Simulation summary

Formula  Symmetry  Functional  Result  measured
FeAl(BO3)2  R-3  r2SCAN+U  iron phonon band centre 245 1/cm; aluminum phonon band centre 401 1/cm; boron phonon band centre 904 1/cm; oxygen phonon band centre 554 1/cm  -
copper sesquioxide (Cu2O3)  R-3c  r²SCAN  copper phonon band centre 257 1/cm; oxygen phonon band centre 439 1/cm  -
platinum cobalt oxide delafossite  -  r2SCAN+U  cobalt phonon band centre 367 1/cm; platinum phonon band centre 147 1/cm; oxygen phonon band centre 603 1/cm  -
Mg14CoMnO16  P4/mmm  r2SCAN+U  magnesium phonon band centre 344 1/cm; cobalt phonon band centre 224 1/cm; manganese phonon band centre 227 1/cm; oxygen phonon band centre 439 1/cm  -
Co3NiSi8  Pm-3m  r²SCAN  cobalt phonon band centre 255 1/cm; nickel phonon band centre 232 1/cm; silicon phonon band centre 322 1/cm  -
Ag3F4  P63/m  r²SCAN  silver phonon band centre 98 1/cm; fluorine phonon band centre 189 1/cm  -
δ-NbNi3  -  r²SCAN  niobium phonon band centre 182 1/cm; nickel phonon band centre 198 1/cm  -
ScPtIn  P-62m  r²SCAN  scandium phonon band centre 169 1/cm; platinum phonon band centre 91 1/cm; indium phonon band centre 133 1/cm  -
HgZn(SeCN)4  I-4  r²SCAN  mercury phonon band centre 60 1/cm; zinc phonon band centre 181 1/cm; carbon phonon band centre 720 1/cm; nitrogen phonon band centre 564 1/cm; selenium phonon band centre 130 1/cm  -
CuU3O10  P-1  r²SCAN  copper phonon band centre 190 1/cm; uranium phonon band centre 158 1/cm; oxygen phonon band centre 377 1/cm  -
Zr3Cu  P4/mmm  r²SCAN  zirconium phonon band centre 141 1/cm; copper phonon band centre 105 1/cm  -
MgRu2O6  P321  r²SCAN  magnesium phonon band centre 360 1/cm; ruthenium phonon band centre 250 1/cm; oxygen phonon band centre 460 1/cm  -
Th6Mn23-type Hf6Co23  -  r²SCAN  hafnium phonon band centre 107 1/cm; cobalt phonon band centre 215 1/cm  -
CaHf(BO3)2  R-3  r²SCAN  calcium phonon band centre 205 1/cm; hafnium phonon band centre 153 1/cm; boron phonon band centre 900 1/cm; oxygen phonon band centre 502 1/cm  -
MgMn2(PO4)2  P-1  r2SCAN+U  magnesium phonon band centre 298 1/cm; manganese phonon band centre 188 1/cm; phosphorus phonon band centre 641 1/cm; oxygen phonon band centre 512 1/cm  -
FeSn(PO4)2  P21/m  r2SCAN+U  iron phonon band centre 192 1/cm; tin phonon band centre 204 1/cm; phosphorus phonon band centre 639 1/cm; oxygen phonon band centre 519 1/cm  -
YAuGe  P63mc  r²SCAN  DOS-weighted average phonon frequency ω_av 125 1/cm; Debye characteristic temperature from the first moment of the phonon spectrum 239 K; max. phononic bandgap width 0 1/cm; E_ZPE 23.2 meV per atom; constant-volume specific heat capacity at 298 K 0.201 J/(g K)  Debye temperature = 289 K (calorimetric, T^3 term of the low-temperature specific heat)
CdSnAsP  I212121  r2SCAN+rVV10  cadmium phonon band centre 99 1/cm; tin phonon band centre 135 1/cm; arsenic phonon band centre 172 1/cm; phosphorus phonon band centre 279 1/cm  -
Ta12O29  C2/m  r²SCAN  DOS-weighted average phonon frequency ω_av 367 1/cm; Debye characteristic temperature from the first moment of the phonon spectrum 704 K; max. phononic bandgap width 24 1/cm; E_ZPE 68.3 meV per atom; constant-volume specific heat capacity at 298 K 0.294 J/(g K)  -
Li8GeO6  P63cm  r²SCAN  lithium phonon band centre 445 1/cm; germanium phonon band centre 299 1/cm; oxygen phonon band centre 426 1/cm  -
yttrium polyphosphate (YP3O9)  Cc  r²SCAN  yttrium phonon band centre 188 1/cm; phosphorus phonon band centre 647 1/cm; oxygen phonon band centre 520 1/cm  -
Ag2InGaO4  P-3m1  r²SCAN  silver phonon band centre 113 1/cm; indium phonon band centre 189 1/cm; gallium phonon band centre 204 1/cm; oxygen phonon band centre 445 1/cm  -
AgScSi2O6  C2/c  r²SCAN  silver phonon band centre 87 1/cm; scandium phonon band centre 289 1/cm; silicon phonon band centre 578 1/cm; oxygen phonon band centre 496 1/cm  -
CsPO2S  P-1  r2SCAN+rVV10  cesium phonon band centre 58 1/cm; phosphorus phonon band centre 558 1/cm; oxygen phonon band centre 496 1/cm; sulfur phonon band centre 236 1/cm  -